DFT results

formula & space group & case & experiment & functional & remark & result \\
\hline
BaZrO$_{3}$ & P6$_{3}$/mmc & - & BaZrO3 (Pm-3m): formation enthalpy -1780 kJ/mol (298 K, Barin's thermochemical tables) & optB86b-vdW & doubtful: it includes the strain energy of another functional's geometry & ΔE$_{f}$ -3.52 eV/atom \\
Ru2TbB2 & I4/mmm & -0.5% [110] uniaxial strain & - & r2SCAN meta-GGA & - & lowest zone-center optical phonon frequency (negative if imaginary) 91.87 cm^-1 \\
wurtzite BeS & - & - & BeS (cubic, F-43m): density 2.36 g/cm³ (298 K) & DFT (PBEsol) & - & a-axis lattice constant 3.414 angstrom; c-axis length 5.628 angstrom; crystal density 2.402 g/cm³; ⟨d$_{NN}$⟩ 2.095 angstrom; average distance from S to its 4 nearest neighbors 2.097 angstrom \\
Mg2Cd4TeSSe4 & C2/m & -0.75% biaxial strain in the (001) plane & - & DFT (PBEsol) & - & energy difference ΔE with respect to the unstrained lattice 0.903 meV atom⁻¹; average in-plane normal stress (+ tensile, − compressive) -0.883 GPa \\
SbSAt & P2$_{1}$/m & - & - & r2SCAN meta-GGA & - & average electron effective mass 0.24 m_e \\
Nb2PtNi & P4/mmm & - & - & HSE06 hybrid DFT & without LO-TO splitting & ω$_{max}$(Γ) 276 cm^-1 \\
InAlP$_{2}$ & P3m1 & biaxially strained by +1.5% in the (0001) plane & - & DFT (PBEsol) & - & atomic volume 23.3 Å3/atom \\
In$_{5}$As$_{4}$Sb & I$\bar{4}$m2 & - & - & AM05 & - & ΔE$_{f}$ -0.18 eV/atom \\
BaHfN$_{2}$ & I$\bar{4}$2d & - & - & r²SCAN+D3(BJ) & - & atomic volume 18.9 Å3/atom \\
NiAl$_{4}$Sn & P4/mmm & - & - & DFT (PBEsol) & - & ΔE$_{f}$ -0.18 eV/atom \\
In$_{2}$GaPAs$_{2}$ & I$\bar{4}$m2 & - & - & PET-MAD-S 1.6 (machine-learned potential) & - & elastic tensor component C$_{44}$ 41.71 GPa; Poisson's ratio (Hill) 0.280; empirical Vickers hardness estimate 4.697 GPa; polycrystalline longitudinal elastic wave velocity v$_{l}$ 4.431 km/s; transverse wave speed c$_{T}$ in a polycrystalline solid 2.449 km/s; elastic-constant Debye temperature T$_{D}$ 275.6 K \\
ScHfZr$_{3}$ & Cm & - & - & HSE06 hybrid DFT & - & calculated band-gap energy 0.00 eV \\
NiAl$_{4}$Si & P4/mmm & - & - & HSE06 hybrid DFT & - & DOS within ~0.2 eV of E$_{F}$ 0.260 states/eV per atom \\
Ag$_{2}$LuGaSe$_{4}$ & I$\bar{4}$ & - & - & DFT (PBEsol) & doubtful & relative permittivity ε$_{r}$ (electronic contribution, averaged over directions) 7.736; static refractive index n(0) averaged over directions 2.781 \\
Au4AgIn & C2/m & -1.6% uniaxial strain along [001] & - & r2SCAN meta-GGA & - & a-axis lattice constant 4.987 angstrom; b 9.156 angstrom; c-axis length 4.911 angstrom; crystal density 15.51 g/cm³; ⟨d$_{NN}$⟩ 2.885 angstrom; min. Ag–1NN distance 2.883 angstrom \\
CdSe & P6$_{2}$22 & - & CdSe (cadmoselite, wurtzite type, P63mc): density 5.66 g/cm³ (X-ray density) & HSE06 hybrid DFT & - & a-axis lattice constant 4.243 angstrom; c-axis length 9.887 angstrom; crystal density 6.185 g/cm³; ⟨d$_{NN}$⟩ 2.686 angstrom; average distance from Cd to its 4 nearest neighbors 2.686 angstrom \\
K$_{2}$GaScO$_{4}$ & P2/m & - & - & DFT (PBEsol) & - & atomic volume 12.8 Å3/atom \\
PbSi$_{5}$C$_{6}$ & P31m & - & - & mBEEF & - & calculated smallest direct gap 3.017 eV \\
RuCo$_{3}$Al$_{4}$ & P4/mmm & - & - & mBEEF & - & DOS within ~0.2 eV of E$_{F}$ 0.272 states/eV per atom \\
SrBiBO4 & C2/m & - & - & DFT (PBEsol) & - & lowest zone-center optical phonon frequency (negative if imaginary) 43.81 cm^-1; relative permittivity ε$_{r}$ (electronic contribution, averaged over directions) 4.477; static refractive index n(0) averaged over directions 2.116 \\
CaZnSi$_{3}$ & I4mm & - & - & DFT (PBEsol) & - & ab-plane electron-phonon resistivity at 300 K 12.93 μΩ cm; phonon contribution to the c-axis resistivity at 300 K 90.09 μΩ cm; dimensionless electron–phonon coupling λ$_{el}$-ph 0.737; electron MFP at 300 K 7.024 nm \\
Ba5SSe4 & Immm & - & - & PET-OMat-S (machine-learned potential) & without LO-TO splitting & ω$_{max}$(Γ) 186 cm^-1 \\
Y2InAl & Amm2 & - & - & PET-OMAD-S (machine-learned potential) & - & ΔE$_{f}$ -0.46 eV/atom \\
RbAuTeSe2 & C2/c & - & - & r²SCAN+D3(BJ)-ATM & - & calculated band-gap energy 1.22 eV \\